When Zr2BS [P63/mmc] is calculated with PBEsol, the resistivity at 300 K of a square wire 8 nm wide is 35.3 μΩ cm. When Hf2Zr3Ir3N [P63/mcm] is calculated with PBEsol, Reuss's bound at 300 K, the Reuss bulk modulus at 300 K by PBEsol is 194.5 GPa. When cubic double perovskite Cs2AgInBr6 is calculated with r²SCAN+rVV10 (remark: without LO-TO splitting), the highest zone-center phonon is 183 cm-1. We ran r²SCAN on RhIr3B [P3m1] and found that its formation energy is -0.10 eV/atom. When alpha′-Ga2S3 [Cc] is calculated with r²SCAN, the static dielectric constant is 9.3. Experimentally, Ga2S3 (γ, F-43m) has a static permittivity of 7.5 (298 K, infrared reflectivity). When NiSi2P3 [Imm2] is calculated with r²SCAN, the resistivity at 300 K is 34.4 μΩ cm. When Mg2PbP2 [P-3m1] is calculated with r²SCAN+rVV10 (remark: without LO-TO splitting), the highest zone-center phonon is 321 cm-1. When Li5OBr3 [Immm] is calculated with r²SCAN, under hydrostatic pressure, the bulk modulus under hydrostatic pressure is 33 GPa. When Na4SiO4 [P-1] is calculated with r²SCAN, the theoretical least direct gap is 4.06 eV. We ran r²SCAN on LaInTe2 [R-3m] and found that its formation energy is -1.25 eV/atom. When Rb2NbVO6 [P21/m] is calculated with HSE06, the theoretical band gap is 3.71 eV. We ran r²SCAN on Ga3SbSe2Br2 [Imm2] and found that its electronic permittivity by r2SCAN is 6.06. When Ba2InO3F [I4mm] is calculated with r²SCAN+rVV10, the theoretical band gap is 2.95 eV. Measurements on Ba2InO3F (P4/nmm) find a band gap of 4.28 eV (powder, diffuse reflectance). When HfMnB4 [Cmmm] is calculated with r²SCAN, the volume is 8.7 Å³/atom. We ran r²SCAN on Li3Pd3InGe5 [Pbam] and found that its theoretical band gap is 0.00 eV. We ran r²SCAN, for the best-conducting or the mean polarisation on RbRh2P2 [I4/mmm] and found that its energy of the lowest plasmon for the best-conducting or the mean polarisation is 13.79 eV. When LiHgBS3 [P-6c2] is calculated with r²SCAN+rVV10, the volume is 19.4 Å³/atom. We ran r²SCAN on Na3SrNiGe [P21/m] (remark: the magnetic order is undecided) and found that its largest atomic moment is 0.19 μB, its magnetisation is 0.00 T, its size of the spin polarisation at Fermi level is 0.0 % and its lead of parallel spins over the best other order is -1 meV per magnetic atom. We ran r²SCAN+U on Li2GaVO4 [I-4m2] and found that its formation energy is -2.33 eV/atom. When RbIn3 [P4/nmm] is calculated with r²SCAN+rVV10, the formation energy is -0.22 eV/atom. When Y4SnGe3O14 [R-3m] is calculated with r²SCAN, the density-of-states mass of the electrons is 0.35 mₑ, the electron mass in the lightest direction is 0.35 mₑ, the electron mass in the heaviest direction is 0.38 mₑ, the electrons' distance to the next band at their edge is 1.37 eV, the density-of-states mass of the holes is 6.93 mₑ and the hole mass in the lightest direction is 1.34 mₑ. We ran r²SCAN+rVV10, for the best-conducting or the mean polarisation on YCBr [C2/m] and found that its energy of the lowest plasmon for the best-conducting or the mean polarisation is 2.45 eV. We ran r²SCAN+rVV10 on Ti2Si2N5 [P-3m1] and found that its volume is 10.5 Å³/atom. When RbMn2AuAs2 [I4/mmm] is calculated with HSE06, the theoretical band gap is 1.24 eV. We ran r²SCAN on InTi4N3 [P-6m2] and found that its bulk modulus is 202 GPa, its shear modulus is 141 GPa and its Young's modulus is 344 GPa. When La3SiBr3 [Pm-3m] is calculated with phonons alone in r²SCAN, at 300 K, the mean free path of electrons at 300 K in r2SCAN is 6.5 nm. When beta-PtO2 [Pnnm] is calculated with rev-vdW-DF2, the magnetic moment is 0.00 μB/atom. When CaPtCd [P-62m] (wavelength: 633, thickness: 10) is calculated with r²SCAN, the yellowness b* is 15, the chroma C* is 15, the share of sunlight that a flat surface absorbs is 38 %, the transmittance of daylight through a film 10 nm thick is 36 %, the width of the hyperbolic range of photon energy is 0.00 eV and the contrast of the reflectance between polarisations at 633 nm is 18 points. When Li2NiP2 [P4/mbm] is calculated with r²SCAN, the formation energy is -0.69 eV/atom. When CaRh2P2 [I4/mmm] (compare: structure) is calculated with LDA, the volume in LDA is 14.93 Å³ per atom and the formation energy in LDA is -1.085 eV per atom. When GaAl3O6 [Pna21] is calculated with r²SCAN (remark: without LO-TO splitting), the highest zone-center phonon is 875 cm-1. We ran phonons alone in r²SCAN, at 300 K on Ni3InN [Pm-3m] and found that its mean free path of electrons at 300 K in r2SCAN is 11.1 nm.